BaSi2 (space group P6/mmm, No. 191), +1% uniaxial strain along [11-20] / revTPSS / DOS within ~0.2 eV of EF: 0.569 states/eV per atom / Fermi-surface average of vF: 5.669 10⁵ m/s / strain energy per atom: 0.177 meV atom⁻¹ / uniaxial stress (+ tensile, − compressive): 0.299 GPa
CdHg4Se4Te (space group I-4m2, No. 119) / r²SCAN (remark: without LO-TO splitting) / maximum zone-center phonon frequency (no LO-TO splitting): 174 cm⁻¹
La3CuGeSe7 (space group P63) / PET-MAD-S 1.6 (machine-learned potential) / formation enthalpy: -1.6 eV atom⁻¹
K2TaNbO6 (space group R3m, No. 160) / DD-r²SCANH / calculated E_gap: 3.8 eV [experiment: KTa0.5Nb0.5O3 (alloy): band gap 3.6 eV]
YTa3Al8 (space group R3m, No. 160), on the lattice of YZr3Al8 / r²SCAN / bulk resistivity at room temperature: 106 μΩ cm
La6As2Se3S (space group C2, No. 5) / PET-OMat-S (machine-learned potential) / average volume per atom: 28 A^3/atom
CuSeO3 (space group P-1, No. 2), on the lattice of AgSeO3 / rVV10 / maximum spin magnetic moment on a single atom: 0.573 Bohr magnetons [experiment: unstrained CuSeO3 (monoclinic, P21/c): ordered moment 0.73 μB (for Cu, 1.5 K, neutron diffraction)]
Mg2Cd4SeTe5 (space group P3m1, No. 156) / GGA-PBEsol / Debye temperature derived from elastic moduli: 169.1 K
ordered Sn0.5Ge0.5 (space group P3m1, No. 156), +0.75% biaxial strain in the (11-20) plane / GFN1-xTB (tight binding) / wavenumber of the lowest-lying optical phonon at the Brillouin zone centre (negative if imaginary): 20.71 cm⁻¹
YSc2In2N5 (space group I4/mmm, No. 139) / GGA-PBEsol / calculated minimum direct band gap: 0.433 eV
Na2SrPbBr6 (space group R3) / WC / average electron effective mass: 1.36 m₀
InSiS3 (space group P-31m, No. 162), -1% biaxial strain in the (0001) plane / LDA / calculated minimum direct band gap: 1.931 eV
Mn2FeSn (space group F-43m, No. 216) / r²SCAN+rVV10 / DOS within ~0.2 eV of EF: 1.045 states/eV per atom / Fermi-surface average of vF: 2.676 10⁵ m/s / DOS spin polarization near EF: -60.12 % / maximum spin magnetic moment on a single atom: 3.624 Bohr magnetons
GaAs (space group P42/mnm), +2.4% biaxial strain in the (001) plane / PET-OMat-S (machine-learned potential) / wavenumber of the lowest-lying optical phonon at the Brillouin zone centre (negative if imaginary): 33.64 cm⁻¹
Mg2GaBiO6 (space group R3, No. 146), -3% biaxial strain in the (10-10) plane / QSGW / calculated E_gap: 4.1 eV
monoclinic HfO2 (space group P21/c, No. 14), at 6 GPa / PET-OMAD-S (machine-learned potential) (remark: without LO-TO splitting) / maximum zone-center phonon frequency (no LO-TO splitting): 760 cm⁻¹ [experiment: HfO2 (P21/c) at ambient pressure: highest zone-centre phonon 773 cm⁻¹ (Raman scattering)]
CuS (space group P63mc, No. 186) / r²SCAN / average volume per atom: 17 A^3/atom [experiment: CuS (P63/mmc): volume 17.01 Å³/atom (diffraction)]
Ta2CrMn2Fe (space group C2/m, No. 12) / rVV10 / DOS within ~0.2 eV of EF: 1.227 states/eV per atom / DOS spin polarization near EF: -9.29 % / maximum spin magnetic moment on a single atom: 1.378 Bohr magnetons
SnO2 (space group Ibam, No. 72) / optB86b-vdW (remark: doubtful: it includes the strain energy of another functional's geometry) / formation enthalpy: -1.5 eV atom⁻¹ [experiment: SnO2 (P42/mnm): formation enthalpy -579 kJ/mol (298 K)]
Ge4SnSi2C (space group Pm, No. 6) / MACE-MPA-0 (machine-learned potential) (remark: doubtful: it relaxed to a cell whose proportions differ from the given one's by over 8%) / polycrystalline longitudinal elastic wave velocity vl: 4.465 km s⁻¹ / transverse elastic wave velocity in the polycrystal: 2.172 km s⁻¹ / Debye temperature derived from elastic moduli: 266.4 K
AuIn3 (space group Pmm2, No. 25) / HSE12s / calculated E_gap: 0.0 eV
Ba2CoAuN (space group P4/mmm, No. 123), at 4.5 GPa / r²SCAN / wavenumber of the lowest-lying optical phonon at the Brillouin zone centre (negative if imaginary): 30.78 cm⁻¹
CsRbAu2Cl2F4 (space group Cm, No. 8) / GGA-PBEsol / static dielectric constant κ: 5
HfMoSi (space group Ima2) / PET-OMat-S (machine-learned potential) / average volume per atom: 16 A^3/atom